Calculated properties

According to DD-RSH-CAM, LuS₂ (C2/m) has a calculated band gap of 3.19 eV.

According to HSE06, ordered Sn₀.₂₅Si₀.₇₅ (Cm) has a calculated band gap of 0.84 eV.

According to HSE06, LaCoH₆ (R-3m) (-1% biaxial strain parallel to (0001)) has a calculated band gap of 3.12 eV.

According to HSE06, TaNbWSi₆ (P2) has a calculated band gap of 0.00 eV.

At the r2SCAN+D4 level, LaCuO (P4/nmm) (constrained to the LaAuO lattice) shows a calculated band gap of 0.00 eV.

At the DD-RSH-CAM level, SrTaNO₂ (I4cm) shows a calculated band gap of 3.64 eV. Measurements on SrTaNO2 (alloy, I4/mcm) find a band gap of 2.2 eV.

At the DD-RSH-CAM level, magnesium orthogermanate (P-3m1) shows a calculated band gap of 7.52 eV. Measurements on Mg2GeO4 (spinel, Fd-3m) find an optical gap of 5.1 eV (film, spectroscopic ellipsometry).

At the HSE06 level, Ba4CoCuO6 (C2/m) shows a calculated band gap of 2.76 eV.

At the r2SCAN-L level, Zr₂CoNi (P2₁/m) (under an applied pressure of 4 GPa) shows a calculated band gap of 0.00 eV.

According to DD-RSH-CAM, 2H-silicon carbide ([0001] axis strained by -4.5%, remaining dimensions unchanged) has a calculated band gap of 3.41 eV. In the lab, unstrained SiC (2H, P63mc) shows a band gap of 3.2 eV.

According to HSE06, Y₂InSe (R-3m) has a calculated band gap of 0.00 eV.

At the evGW@r2SCAN level, MgCd3STe3 (Pm) shows a calculated band gap of 1.60 eV.